Computed values

compound; symmetry; case; experiment; theory; remark; result
Sr in AlN; -; -; -; VASP (PBE+U); -; "E_t − E_v 1.495 eV; E_b (hole capture) 0.415 eV; DLTS peak temperature T_m 745 K"
Ge_(1−x)Si_x (x = 10%) doped with 10^20.1 cm⁻³ Ga and grown at 800 °C; -; -; -; our DFT code (r²SCAN); -; "common logarithm of the number of holes per cubic centimeter 20.10; base-10 logarithm of the equilibrium solubility in cm⁻³ 20.86; supersaturation (μ − μ_sat) -0.527 eV"
Co2NiGa3; P-3m1; -; -; GGA-PBE; -; "theoretical density 8.75 g cm⁻³; decomposition energy (negative if stable) 29 meV/atom; cohesive energy per atom 4.05 eV atom⁻¹; total DOS at the Fermi energy 0.39 per eV per atom"
nickelphosphide (FeNi2P); -; -; -; r²SCAN; the magnetic order is undecided; "maximum atomic magnetic moment μ_max 2.73 Bohr magnetons; volume magnetization μ_0M 0.74 T; absolute DOS spin polarization at E_F 23 %; energy gain of the FM state over the most stable alternative spin configuration 4 meV per magnetic atom"
CH3|Si3|CN at +2% strain with 20×10¹² electrons per cm²; -; -; -; our DFT code (LDA, rigid bands); -; "Stark contribution to the band-gap shift -25 meV; V_g 2.83 V; capacitance-equivalent oxide thickness 1.68 nm"
Na2ZrO3 (sodium zirconate); C2/m, monoclinic; -; -; evGW0; -; calculated band-gap energy 7.38 eV
GaP with 50% InP, doped with 10^19.3 cm⁻³ Zn, grown at 1000 °C with anion share 0.6 and 10^−1 bar of hydrogen, annealed at 475 °C; -; -; -; VASP (PBEsol with hybrid band edges); -; "common logarithm of the number of holes per cubic centimeter 19.14; acceptor level above the valence band maximum 0.0396 eV; supersaturation (μ − μ_sat) -0.0561 eV"
perovskite cesium calcium hydride; Pm-3m, cubic; start: r²SCAN; -; GW (G0W0@r²SCAN); -; calculated band-gap energy 5.90 eV
ThGa2; P6/mmm, hexagonal; -; volume 22.17 Å³/atom (diffraction); GGA-PBE; -; volume per atom 22.4 A^3/atom
FeBe3; Pm-3m, cubic; (111) slab; -; GGA-PBE; -; vacuum work function 5.12 eV
Rh3TlB2; P-6m2, hexagonal; (0001) slab; -; r²SCAN+rVV10; -; specific surface energy 1.49 J/m^2
CmAl4; Imma, orthorhombic; -; -; r²SCAN; -; "maximum atomic magnetic moment μ_max 6.89 Bohr magnetons; volume magnetization μ_0M 0.00 T; absolute DOS spin polarization at E_F 0.0 %; energy gain of the FM state over the most stable alternative spin configuration -57 meV per magnetic atom"